With BEEF-vdW, we obtain for cubic Co2 Ga1 Ge1 (space group Fm-3m, No. 225) a Debye temperature derived from elastic moduli of 343.2 K. Calculations on hexagonal Ir1 Se1 Te1 Y6 (space group P-62c, No. 190) with PBEsol yield a density of states N(E) averaged over approximately E_F ± 0.4 eV of 0.975 states/eV per atom. Calculations on rhombohedral Fe1 O3 Ti1 (space group R-3c, No. 167) with MACE-MPA-0 (machine-learned potential) (remark: not the ground state; doubtful: it relaxed to a cell whose proportions differ from the given one's by over 8%) yield a volume per atom of 11.4 A^3/atom. When Fe1 O3 Ti1 (R-3) is measured, the volume is 10.53 Å³/atom (diffraction). With HSE06+D3, we obtain for monoclinic Br2 Cl2 Ge1 (space group C2/c, No. 15) (under 3 GPa) a cell parameter a of 11.33 Å, a lattice parameter b of 5.172 Å, a lattice parameter c of 10.20 Å, a mass density of 3.757 g cm⁻³, an average nearest-neighbour interatomic distance of 2.169 Å and a min. Cl–1NN distance of 2.113 Å. With MS-PBEl, we obtain for tetragonal Ga2 Li2 Y1 (space group I4/mmm, No. 139) a density of states N(E) averaged over approximately E_F ± 0.2 eV of 0.454 states/eV per atom. Calculations on monoclinic Au1 O2 Sr1 (space group C2/m, No. 12) with evGW@r²SCAN yield a computed smallest valence-to-conduction band gap at the same k-point of 4.030 eV. With PBEsol+D3(BJ)+SOC, we obtain for Kr (space group Fm-3m) (+1% biaxial strain in the (111) plane) an electron effective mass of 0.53 m_e. As measured, unstrained Kr (solid, Fm-3m) has an electron mass of 0.5 m_e (from Wannier series of methyl iodide impurity, impurity absorption spectra). With PBEsol, we obtain for Sr3PbS4 (space group P4/mmm) (on the lattice of Sr3CaS4) a bulk modulus B of 62 GPa. With HSE06, we obtain for orthorhombic Ag2 Cu2 Eu1 Ge4 Na1 (space group C222, No. 21) a computed band gap E_g of 0.00 eV. With SCAN, we obtain for hexagonal ordered In0.25Al0.75Te (space group P63mc, No. 186) (remark: doubtful: it includes the strain energy of another functional's geometry) a heat of formation of -0.41 eV atom⁻¹. Calculations on orthorhombic Co1 Ni2 Ta1 (space group Amm2, No. 38) with r²SCAN yield a density of states N(E) averaged over approximately E_F ± 0.2 eV of 0.368 states/eV per atom. With r²SCAN+SOC, we obtain for tetragonal Cr1 In1 Pt2 (space group P4/mmm, No. 123) a total magnetic moment per atom of 0.00 μB per atom. Calculations on tetragonal Co4 Sc3 Ta1 (space group P4/mmm, No. 123) ((001) in-plane biaxial strain of -2%) with TPSS yield a density of states N(E) averaged over approximately E_F ± 0.2 eV of 0.753 states/eV per atom. Calculations on tetragonal Co3 Ti2 Zr1 (space group P4/mmm, No. 123) with LDA yield a volume per atom of 13.1 A^3/atom. Calculations on orthorhombic Ca1 Cs1 H4 Rb1 (space group Cmcm, No. 63) with PBEsol yield a cell parameter a of 6.350 Å, a lattice parameter b of 14.91 Å, a lattice parameter c of 6.348 Å, a mass density of 2.901 g cm⁻³ and an average nearest-neighbour interatomic distance of 2.464 Å. Calculations on rhombohedral In1 K1 O2 (space group R-3m, No. 166) (cell parameters taken from KPrO2) with PBEsol yield an average nearest-neighbour interatomic distance of 2.468 Å and an average nearest-neighbor distance at the 6-coordinate In site of 2.332 Å. With vdW-DF-cx, we obtain for tetragonal Ag8 Ni1 (space group I4/mmm, No. 139) a heat of formation of 0.09 eV atom⁻¹. With LDA, we obtain for rhombohedral Ge1 Sc2 Se2 Te2 (space group R-3m, No. 166) a volume per atom of 27.0 A^3/atom. Calculations on TaMo2Pt2Al4 (space group C222) (at 4 GPa) with HSE12s+SOC yield a computed band gap E_g of 0.00 eV. Calculations on trigonal silica (space group P-3m1, No. 164) with PET-OMat-S+D3(BJ) (machine-learned potential) yield a G_H of 64.87 GPa, a Young's modulus (Voigt–Reuss–Hill average) of 162.9 GPa, an elastic tensor component C11 of 517.4 GPa, an elastic tensor component C12 of 119.9 GPa, an elastic tensor component C13 of 2.79 GPa and an elastic tensor component C33 of 87.37 GPa. Experiment gives SiO2 (amorphous, fused quartz) a Young's modulus of 70 GPa. Experiment gives SiO2 (amorphous, glass) a shear modulus of 31 GPa. With PET-OMat-S (machine-learned potential), we obtain for tetragonal Co1 Ta4 Ti5 (space group P4/mmm, No. 123) (remark: without LO-TO splitting) a top zone-centre optical mode of 279 cm-1. Calculations on tetragonal Cu2 Fe1 Ni9 (space group P4/mmm, No. 123) (uniaxial strain ∥ [001]: +1.2%) with r²SCAN yield a ⟨ε_⊥⟩ of -0.479 %. Calculations on TaMoO5 (space group Pmma) with r²SCAN yield a volume per atom of 12.3 A^3/atom. With BEEF-vdW, we obtain for tetragonal Au1 Rh1 V1 Zn1 (space group I-4m2, No. 119) (cell parameters taken from TaRhAuZn) a total magnetic moment per atom of 0.44 μB per atom.